PBE+D3 gives AlBN2 (P-6m2) (at 0.5 GPa) a mean electron mass of 0.76 electron masses.
DFT-r2SCAN predicts that FeCoNb₂O₈ (Cm, no. 8) has a net moment of 0.1 μB per atom.
DFT-PBEsol predicts that an ultrathin sheet of PbSnI₆ (isotropic in-plane strain of +4.8%) has an ionization potential of 6.4 eV.
DFT (LDA) gives SnGe₃O₈ (Immm, no. 71) a mean electron mass of 0.19 electron masses.
DFT-PBE gives MoReMnB₂ (Pnnm, no. 58) a net moment of 0.0 μB per atom.
r2SCAN+rVV10 gives NbWSe₃Te (P3m1, no. 156) an energy of formation of -0.6 eV per atom.
DFT-PBE gives Li₂PdH₄ (I4/mmm, no. 139) a bulk modulus of 30 GPa.
revPBE predicts that SnZnO₂ (P-6m2, no. 187) (in the unit cell of CuZnO₂) has a density of states within about 0.2 eV of the Fermi level of 0.209 states/eV per atom and a mean Fermi velocity of 5.212 10⁵ m/s.
DFT (LDA) gives SnSi₂ (I4/mmm, no. 139) a density of states within about 0.2 eV of the Fermi level of 0.469 states/eV per atom and a mean Fermi velocity of 11.79 10⁵ m/s.
PET-OMat-S (machine-learned potential) predicts that Al₃Ga₂N₃As₂ (Cm, no. 8) has an energy of formation of -0.5 eV per atom.
DFT-PBE gives CsCl-type LiAg (Pm-3m, no. 221) a Poisson's ratio (Hill average) of 0.362.
DFT (LDA) predicts that Fe₃Ga (I4/mmm, no. 139) (remark: not the ground state) has a density of states within about 0.2 eV of the Fermi level of 1.315 states/eV per atom, a mean Fermi velocity of 1.935 10⁵ m/s, a spin polarisation near the Fermi level of 14.04 % and a largest spin moment on one atom of 1.278 μB. When Fe3Ga (Fm-3m) is measured, the ordered moment is 2.18 μB (for Fe, 298 K, site D).
DFT-r2SCAN predicts that RuCo (R-3m, no. 166) (remark: not the ground state) has a net moment of 1.4 μB per atom.
rSCAN gives IrCoAl2 (P4/mmm) (+2% uniaxial strain along [110]) a net moment of 0.1 μB per atom.
PBE+D3(BJ) predicts that Sc2Sb2Se3Te3 (Cm) (at 4.5 GPa) has a volume of 25 Å³ per atom.
PET-OMat-S (machine-learned potential) predicts that PdAuBi₈ (C222, no. 21) (biaxially strained by -3% in the (100) plane) has an energy relative to the unstrained cell of 12.40 meV/atom and a mean in-plane stress, positive in tension of -2.355 GPa.
MACE-MPA-0 (machine-learned potential) gives Li2ZrMoO4 (P-6m2) (-1.5% biaxial strain in the (0001) plane) a volume of 11 Å³ per atom.
DFT-PBE gives an ultrathin sheet of GeBi₂Te₄ a hole mass (harmonic mean over directions) of 0.580 m_e.
DFT-PBEsol predicts that BiCrO₃ (P4mm, no. 99) (remark: not the ground state) has a volume of 12 Å³ per atom. Measurements on BiCrO3 (C2/c) find a volume of 11.77 Å³/atom (50 K, diffraction).
rigid-ion Morse (force field) gives monoclinic Li2ZrO3 (C2/c) a volume of 10 Å³ per atom.
PBE+D3(BJ) predicts that InGa₃Te₂Se₂ (P3m1, no. 156) has an energy of formation of -0.4 eV per atom.
MACE-MPA-0 (machine-learned potential) predicts that In₂Ga₂SbBi₃ (Pm, no. 6) has an energy of formation of 0.0 eV per atom.
DFT-PBEsol gives Hf₃N₄ (Fd-3m, no. 227) a shear modulus (Hill average) of 96.33 GPa, a Young's modulus (Hill average) of 254.2 GPa, an elastic constant C11 of 331.3 GPa, an elastic constant C12 of 185.8 GPa and an elastic constant C44 of 116.2 GPa.
SevenNet-l3i5+D3(BJ) (machine-learned potential) gives zinc-blende HfC (F-43m) (remark: without LO-TO splitting) a top optical phonon of 484 cm⁻¹.
DFT-r2SCAN gives KGaSiO₄ (P6₃, no. 173) a density of 3.209 g/cm³, a mean distance to the nearest neighbour of 1.839 Å, a lattice constant a of 5.185 Å, a lattice constant c of 8.931 Å and a mean distance from the Ga site to its 4 nearest neighbours of 1.827 Å.
DFT-PBEsol predicts that Sc₂O₂S (P6₃/mmc, no. 194) (+1% [1-100] uniaxial strain) has a mean transverse strain of -0.309 %.
MACE-MPA-0 (machine-learned potential) gives CaSeO₄ (Cmcm, no. 63) (in the unit cell of CaSO₄) a lowest optical phonon at the zone centre (negative if imaginary) of 39.05 cm⁻¹.
rev-vdW-DF2 predicts that Si4C3Ge (R3m) has an energy of formation of 0.0 eV per atom.
DFT-PBE gives TiPtTe₄ (P2/m, no. 10) a density of states within about 0.2 eV of the Fermi level of 0.566 states/eV per atom.
DFT-HSE06 gives SnSiC₂ (P6₃mc, no. 186) (+4.5% shear, axes [1-100] and [0001]) a computed smallest direct gap of 3.053 eV.
SevenNet-l3i5 (machine-learned potential) gives CoPtNi₂Si₄ (Pm, no. 6) (-2% [001] uniaxial strain) an energy relative to the unstrained cell of 1.268 meV/atom and a uniaxial stress, positive in tension of -1.580 GPa.
DFT-PBEsol gives Ba₃PbNb₂O₉ (P6₃/mmc, no. 194) ((0001) biaxial strain, ε∥ = +1%, ε⊥ = 0) a mean distance to the nearest neighbour of 2.160 Å, a shortest distance from O to its first shell of neighbours of 1.881 Å and a longest distance from O to its first shell of neighbours of 2.157 Å.